{"compound": "C54 TiGe2", "space_group": "Fddd", "method": "vdW-DF2", "near-Fermi-level density of states (DOS, window half-width ≈ 0.2 eV) [states/eV per atom]": 0.443}
{"compound": "Ru4Al3Sn", "space_group": "Im-3m", "method": "PET-OMAD-S (machine-learned potential)", "bulk modulus [GPa]": 204}
{"compound": "RbMg4P2As", "space_group": "P4/mmm, no. 123", "system": "uniaxial ε_[100] = +3.6%, ε⊥ = 0", "method": "r2SCAN", "remark": "without LO-TO splitting", "ω_max(Γ) [1/cm]": 359}
{"compound": "monoclinic ZrO2", "space_group": "P21/c", "method": "HSE06", "calculated lowest direct band-gap energy E_dir [eV]": 5.217, "measured": "smallest direct gap = 5.3 eV (monoclinic, electron energy loss spectroscopy)"}
{"compound": "Lu3AlC2F4", "space_group": "Cm, no. 8", "method": "PET-MAD-S 1.6 (machine-learned potential)", "lowest ω_opt(Γ) (< 0 if imaginary) [1/cm]": -218.3}
{"compound": "GaAl2BAs4", "space_group": "P3m1, no. 156", "method": "PET-OMAD-S (machine-learned potential)", "remark": "without LO-TO splitting", "ω_max(Γ) [1/cm]": 603}
{"compound": "Ca4Cu4SbAs3", "space_group": "I4mm", "method": "r2SCAN", "mean atomic volume [Å^3/atom]": 20.3}
{"compound": "full-Heusler Co2FeAl", "system": "-1.5% strain applied along the [111] axis", "method": "r2SCAN", "net magnetization [μB per atom]": 1.25, "measured": "unstrained Co2FeAl (L2_1 Heusler, partly disordered, Fm-3m): saturation moment per atom = 1.323 μB (SQUID magnetometry)"}